Computed values

Crystal	Space group	Functional	Result	measured
γ-Ag2WO4	Fd-3m, no. 227	hybrid DFT (HSE06)	theoretical E_gap 3.31 eV	band gap 3.21 eV (powder, diffuse reflectance)
C13H18N2O4	Cc	r²SCAN+rVV10	elastic stiffness C46 -1.4 GPa	-
HoScO2Se	P2_1/m, no. 11	r²SCAN shifted to the HSE06 gap	static refractive index n(0) 2.28; high-frequency relative permittivity 5.22; refractive index at 589 nm 2.38; birefringence Δn at long wavelengths 0.142; refractive-index anisotropy at 589 nm 0.175; V-number 18	-
ScW2Mn9	C2, no. 5	DFT (r2SCAN)	B0 91 GPa	-
SrPt2As2	P2_1/c, no. 14	DFT (r2SCAN)	elastic stiffness C44 30.2 GPa; elastic stiffness C55 41.0 GPa; elastic stiffness C66 33.9 GPa; elastic stiffness C15 1.6 GPa; elastic stiffness C25 -2.7 GPa; elastic stiffness C35 -3.9 GPa	-
Ti5Cu	P-62m	DFT (r2SCAN)	zz component of the Cu electric-field-gradient tensor in its principal axis system 0.31 ×10²¹ V/m²; EFG asymmetry parameter η at the Cu site 0.00; abs(CQ) for Cu 1.64 MHz; highest nuclear quadrupole resonance frequency of copper 0.820 MHz	-
LiYSe2	R-3m, no. 166	DFT (r2SCAN)	pressure coefficient of the band gap dE_g/dP -95.7 meV/GPa; theoretical hydrostatic deformation potential of the gap (dE_g/dlnV) 4.13 eV; theoretical hydrostatic deformation potential of the lowest direct gap (dE/d ln V) 1.98 eV; bulk modulus 43.2 GPa	-
Ca2Ir2InGe3	Cm	DFT (r2SCAN)	imaginary part of the interband dielectric function at 0.5 eV 55; imaginary part of the interband dielectric function at 0.75 eV 34; imaginary part of the interband dielectric function at 1 eV 28; imaginary part of the interband dielectric function at 1.25 eV 22; imaginary part of the interband dielectric function at 1.5 eV 18; imaginary part of the interband dielectric function at 2 eV 14	-
Ce2PuTaN6	P2_1/c, no. 14	DFT (r2SCAN)	net magnetic moment μ 0.30 μ_B/atom	-
Mg3AgGa2	P4/mmm	DFT (r2SCAN)	nearest-neighbour bond length d(Mg–Ag) 2.86 angstrom; nearest-neighbour bond length d(Mg–Ga) 2.89 angstrom	-
Ba2MgGa2P4	C2/m	DFT (r2SCAN)	r²SCAN bandgap excluding SOC 0.54 eV	-
LaCuSi	I41md	DFT (r2SCAN)	abs(CQ) for Cu 50.2 MHz; highest nuclear quadrupole resonance frequency of copper 25.1 MHz; zz component of the Si electric-field-gradient tensor in its principal axis system -0.60 ×10²¹ V/m²; EFG asymmetry parameter η at the Si site 0.67	-